Calculated properties

Crystal; Space group; Case; Functional; Remark; Result; experiment
GeSe2; I-42d; (110) surface, 12.8 Å film; LDA; -; ionization potential 6.20 eV; -
LiH; R-3m; under -2.4% of biaxial strain in the (111) plane; PBEsol; -; a-axis lattice constant 2.747 angstrom; -
C15 Zn2Hf; -; neutral O at an interstitial site (O_{i}), 24-atom cell; LDA; -; average DOS within approximately ±0.4 eV of the Fermi level 0.717 states/eV per atom; -
ZnHg2Te3; P1; Te-site As (As_{Te}) (site 5 of 6), 1 in 12; PBE+D3; doubtful: it includes the strain energy of another functional's geometry; substitution energy E_sub 0.86 eV; -
ordered InP0.4As0.4Sb0.2; I-4m2; (100) surface plane, 8.6 Å film; PBE; -; calculated bandgap energy 0.72 eV; -
AlGaInP3; Cm; (010) surface plane, 7.9 Å film; HSE06@PBE; -; ionization potential 5.92 eV; -
AlGa5P3As3; P1; -; PBE; -; "calculated maximum bandgap in the neighbourhood of the Fermi energy 1.075 eV; calculated occupied-unoccupied gap 1.075 eV"; -
CaPbH4; Pmn21; (100) surface plane, 9.0 Å film; PBE; -; CBM depth below vacuum 2.35 eV; -
Sr2TiSnO6; Fm-3m; -; PET-MAD-S 1.6 (machine-learned potential); doubtful: the cell and its end members may not have kept one structure; enthalpy of mixing ΔH_mix from the Pm-3m end members SrTiO3 and SrSnO3 -4.899 meV/atom; -
CaFe2P2; I4/mmm; (101) surface, 3.6 Å film; PBE; doubtful; surface energy σ 1.65 J/m²; -
karrooite (Ti2MgO5); -; (001) surface plane, 10.0 Å film; PBE; -; CBM depth below vacuum 3.94 eV; -
SnZrSe3S; -; nanosheet; LDA; -; enthalpy of formation -0.78 eV/atom; -
ordered Ge0.5Si0.5O2; C2; Si-site Al (Al_{Si}), 12.5% Al; PBE+rVV10L; -; "total spin magnetic moment of the cell 1.004 μB; largest local spin magnetic moment μ_spin 0.207 μB"; -
PbSnPd4Ge2; Cc; -; PBE; -; cell volume per atom 19.1 Å^3/atom; -
zinc blende InSb; F-43m; (110) surface plane, 9.4 Å film; r²SCAN; -; ionization potential 4.80 eV; ionisation energy = 4.77 eV (single crystal, (110) face, photoelectric threshold)
cubic InAgCs2Cl6; -; -; WC; -; calculated bandgap energy 0.73 eV; -
VHfO4; Cmmm; (100) surface plane, 6.5 Å film; PBE; doubtful: it includes the strain energy of another functional's geometry; surface energy σ 0.40 J/m²; -
Pb2SSe; P4/mmm; (110) surface, 9.0 Å film; PBEsol; -; surface energy σ 0.31 J/m²; -
ordered MoS1.5Te0.5; P3m1; Te-site Bi (Bi_{Te}), 1 in 4; PET-OMat-S+D3(BJ) (machine-learned potential); -; substitution energy E_sub 0.81 eV; -
r-BN; R3m; sheet, 1 layer; rev-vdW-DF2; -; calculated bandgap energy 4.29 eV; BN (R3m): optical gap = 6.15 eV (film, 1 layer, 4 K, deep-UV reflectance contrast)
KTiSe2; R3m; -; MACE-MPA-0 (machine-learned potential); -; bulk modulus B 42 GPa; -
Ni3Pd2; Immm; (001) surface plane, 20.3 Å film; PBE; -; vacuum work function 4.63 eV; -
ScGaO3; P3m1; nanosheet, 2 layers; PBE+D3(BJ); -; calculated bandgap energy 0.00 eV; -
HgPd3; P63/mmc; -; PET-OMAD-S (machine-learned potential); -; cell volume per atom 15.7 Å^3/atom; -